First-principles data

r²SCAN, of the electrons alone, at long wavelengths predicts that β-zirconium tetrafluoride has a refractive index n of 1.646 and a birefringence of 0.056. Experimentally, it has a refractive index of 1.59 (monoclinic, at 589 nm). HSE06 hybrid DFT gives Cd(OH)₂ (cadmium hydroxide) in P2₁, #4 a calculated band gap Eg of 3.43 eV. Experiment gives Cd(OH)2 (P-3m1) a band gap of 4.45 eV (nanostructure, 40 nm, optical absorption).